In the lab, InHo3N (Pm-3m) shows a volume of 21.59 Å³/atom (diffraction). According to r2SCAN+rVV10, InHo₃N in Pm3̄m has a volume of 21.4 A^3/atom. At the r2SCAN+D4 level, ordered Bi₂Te₁.₅Se₁.₅ in R3m shows a volume of 32.3 A^3/atom. According to optB86b-vdW, AlSiCN in Pmn2₁ has a volume of 10.5 A^3/atom. In experiments on HfSi (Pnma), the volume is 16.97 Å³/atom (diffraction). According to r²SCAN, FeB-type HfSi in Pnma has a volume of 16.9 A^3/atom.